PBEsol gives RuNiCu3 (No. 107) a V/N of 11.6 Å³/atom.
PET-OMAD-S (machine-learned potential) predicts that RhCuAl4 (No. 97) has a V/N of 14.9 Å³/atom.
PBE gives Rh2O3(II)-type gallium oxide a V/N of 9.8 Å³/atom. Experiment gives Ga2O3 (C2/m) a volume of 10.44 Å³/atom (273 K, diffraction).
PBEsol predicts that Hf2N2O (No. 12) has a V/N of 11.7 Å³/atom.
rev-vdW-DF2 gives rock salt strontium selenide a V/N of 31.0 Å³/atom. In experiments on it, the volume is 30.23 Å³/atom (diffraction).
SevenNet-l3i5 (machine-learned potential) gives Co6Fe4NiPt (No. 42) a V/N of 11.4 Å³/atom.
PBE gives EuGa4 (No. 139) a V/N of 20.8 Å³/atom. In the lab, it shows a volume of 20.94 Å³/atom (diffraction).
PET-OMAD-S (machine-learned potential) predicts that 4H-germanium (No. 194) has a V/N of 22.8 Å³/atom. Measurements on Ge (Fd-3m) find a volume of 22.63 Å³/atom (diffraction).
Stillinger-Weber (force field) predicts that ordered HgSe0.25Te0.75 (No. 42) has a V/N of 32.2 Å³/atom.
r2SCAN predicts that Pd5PtGe3 (Amm2) has a V/N of 15.2 Å³/atom.
r2SCAN gives fcc La (Fm-3m) a V/N of 36.8 Å³/atom. Experimentally, La (Fm-3m) has a volume of 37.03 Å³/atom (diffraction).
PBEsol gives Fe3Cu (Pm-3m) a V/N of 10.9 Å³/atom.
PBE gives Hf3ZrNi7Ge6 (No. 166) a V/N of 14.6 Å³/atom.
PET-MAD-S 1.6 (machine-learned potential) predicts that Hg2MgS2Se (No. 119) has a V/N of 26.1 Å³/atom.
PBEsol predicts that In2Ga3AlSb6 (No. 8) has a V/N of 30.6 Å³/atom.
MACE-MPA-0 (machine-learned potential) predicts that LiSr3IrO6 (R-3c) has a V/N of 14.1 Å³/atom.
SevenNet-l3i5 (machine-learned potential) predicts that ordered Y2Hf0.5Zr1.5O7 (No. 166) has a V/N of 13.5 Å³/atom.
PBEsol gives L11 NiCu (R-3m) a V/N of 10.8 Å³/atom.
r2SCAN gives BaMgC2O6 (No. 166) a V/N of 12.1 Å³/atom. Measurements on BaMgC2O6 (R-3m) find a volume of 12.21 Å³/atom (diffraction).
PET-OMAD-S (machine-learned potential) predicts that SrCaSi4 (P2/c) has a V/N of 21.0 Å³/atom.
PBEsol predicts that Zr2NbC2N (No. 164) has a V/N of 11.8 Å³/atom.
PBEsol predicts that ordered NaCl0.6Br0.4 (No. 12) has a V/N of 23.7 Å³/atom.
PBE predicts that mercury selenide (No. 154) has a V/N of 29.0 Å³/atom. When HgSe (F-43m) is measured, the volume is 28.15 Å³/atom (diffraction).
PET-OMAD-S (machine-learned potential) gives In3AlNP3 (No. 38) a V/N of 21.4 Å³/atom.
PBEsol gives wurtzite aluminum phosphide a V/N of 20.5 Å³/atom.
PET-OMAD-S (machine-learned potential) gives zinc-blende InP (F-43m) a V/N of 25.4 Å³/atom. Experiment gives InP (F-43m) a volume of 25.27 Å³/atom (diffraction).
EAM (force field) gives TaWMo (No. 156) a V/N of 16.4 Å³/atom.
PET-MAD-S 1.6 (machine-learned potential) gives TaZrCN (No. 123) a V/N of 11.7 Å³/atom.
LDA gives chalcopyrite-type zinc germanium phosphide a V/N of 19.2 Å³/atom. In the lab, it shows a volume of 20.05 Å³/atom (diffraction).
r2SCAN gives ZrTaVSi6 (No. 3) a V/N of 14.5 Å³/atom.
PBEsol+D3(BJ) predicts that ordered SnS1.5Te0.25Se0.25 (No. 6) has a V/N of 22.6 Å³/atom.
PBE predicts that Al3P2As (No. 8) has a V/N of 21.8 Å³/atom.